We ran HSE06 hybrid DFT on Fe<sub>2</sub>P<sub>2</sub>O<sub>7</sub> in #14 (remark: doubtful: it includes the strain energy of another functional's geometry) and found that its ΔH<sub>f</sub> is -2.13 eV/atom.
In experiments on SnSe (Fm-3m), the volume is 27.27 Å³/atom (diffraction). When β-SnSe in #63 is calculated with rev-vdW-DF2, the volume is 26.8 Å³/atom.
We ran DFT (PBEsol) on W2CoPd2Si4 in P3m1 and found that its volume is 14.9 Å³/atom.
When ordered In<sub>0.25</sub>Ga<sub>0.75</sub>Sb<sub>0.25</sub>As<sub>0.75</sub> in #1 (at the lattice parameters of InAl<sub>3</sub>SbAs<sub>3</sub>) is calculated with LC-ωPBE, the theoretical minimum direct band gap is 4.941 eV.
When U<sub>2</sub>PdC<sub>2</sub> in #139 is calculated with DFT (PBEsol), the lowest zone-center optical phonon frequency (negative if imaginary) is 89.87 cm⁻¹.
We ran DFT (PBEsol) on MnAu<sub>2</sub>Ag<sub>6</sub> in #2 (-2% strain applied along the [100] axis) and found that its unit-cell edge length a is 3.917 Å, its unit cell dimension b is 6.408 Å, its c lattice constant is 6.517 Å, its density is 12.31 g/cc, its average nearest-neighbor distance ⟨d<sub>NN</sub>⟩ is 2.795 Å and its shortest center-to-vertex distance in the Au coordination polyhedron is 2.764 Å.
When Ag2ScAlO4 in P2/m is calculated with SevenNet-0 (machine-learned potential), the volume is 12.8 Å³/atom.
We ran AM05 on Sr<sub>2</sub>AlNbO<sub>6</sub> in #225 (under biaxial strain of +1.5% in the (001) plane) and found that its theoretical band gap E<sub>g</sub> is 2.98 eV.
We ran DFT (PBEsol) on NaHg in Cmcm (at 2 GPa) and found that its theoretical band gap E<sub>g</sub> is 0.00 eV.
When ZnHf<sub>4</sub>In<sub>5</sub> in #123 is calculated with DFT (PBEsol), the lowest zone-center optical phonon frequency (negative if imaginary) is 20.97 cm⁻¹.
When Cd<sub>5</sub>Zn<sub>2</sub>Te<sub>7</sub> in #160 is calculated with MACE-MPA-0 (machine-learned potential), the elastic constant C<sub>44</sub> is 11.18 GPa, the Poisson's ratio ν<sub>H</sub> in the Hill approximation is 0.337, the longitudinal sound speed in the polycrystalline material is 3.158 km s⁻¹, the S-wave velocity of the polycrystalline material is 1.567 km s⁻¹ and the elastic Debye temperature θ<sub>D</sub> is 160.4 K.
When C12H12N2Te2 (P-1) at ambient pressure is measured, the volume is 11.63 Å³/atom (93 K, diffraction). We ran rVV10 on C<sub>12</sub>H<sub>12</sub>N<sub>2</sub>Te<sub>2</sub> in #2 (under 2 GPa) and found that its volume is 10.1 Å³/atom.
In experiments on B2Co3Sm (P6/mmm), the saturation moment per atom is 0.03 μB (powder, 4.2 K, magnetization in fields to 5 T). When B2Co3Sm in P6/mmm is calculated with PBEsol+SOC, the net magnetization is 0.80 μ_B/atom.
When Pb<sub>2</sub>ZrSnO<sub>6</sub> in #6 (under biaxial strain of +0.75% in the (001) plane) is calculated with SevenNet-l3i5 (machine-learned potential), the volume is 14.9 Å³/atom.
We ran DFT-LDA on Sc<sub>2</sub>CoSn in #123 (remark: without LO-TO splitting) and found that its highest phonon wavenumber at q = 0 (without LO–TO splitting) is 255 cm⁻¹.
Measurements on InCl (P213) find a volume of 29.56 Å³/atom (diffraction). We ran DFT-LDA on InCl in #225 and found that its volume is 29.2 Å³/atom.
When Rh<sub>2</sub>Pt<sub>7</sub> in #69 (at the lattice parameters of Co<sub>2</sub>Pt<sub>7</sub>) is calculated with r2SCAN meta-GGA, the density of states within about 0.2 eV of the Fermi energy is 1.782 states/eV per atom, the isotropic shear modulus μ (Hill approximation) is 88.72 GPa, the Young's modulus E in the Hill approximation is 243.5 GPa, the Poisson's ratio ν<sub>H</sub> in the Hill approximation is 0.372, the longitudinal sound speed in the polycrystalline material is 4.673 km s⁻¹ and the S-wave velocity of the polycrystalline material is 2.109 km s⁻¹.
We ran DFT (PBEsol) on BaCa3Ge4O12 in Pm (-3.6% biaxial strain in the (100) plane, other dimensions held) and found that its theoretical minimum direct band gap is 2.109 eV.
We ran MACE-MPA-0 (machine-learned potential) on WNb2Ge2Si4 in C2/m (+3% uniaxial strain along [001]) and found that its volume is 15.1 Å³/atom.
We ran revM11 on BaScSiF in #129 and found that its theoretical band gap E<sub>g</sub> is 5.64 eV.
We ran r2SCAN meta-GGA on WPd<sub>8</sub> in #139 (at the lattice parameters of WRu<sub>8</sub>) and found that its compression modulus is 301 GPa.
When Hf4FeZn3 in P4/mmm (spins ferromagnetic) is calculated with HSE06 hybrid DFT, the net magnetization is 0.05 μ_B/atom.
We ran DFT (PBEsol) on Hf<sub>2</sub>TaTiO<sub>8</sub> in #21 and found that its ΔH<sub>f</sub> is -3.28 eV/atom.
We ran DFT (PBEsol) on Zr<sub>3</sub>Co<sub>3</sub>Zn<sub>2</sub>Hg in #38 (under biaxial strain of -3% in the (001) plane) and found that its first-shell Zr bond distance (max.) is 3.211 Å and its strain perpendicular to the (001) plane is 4.126 %.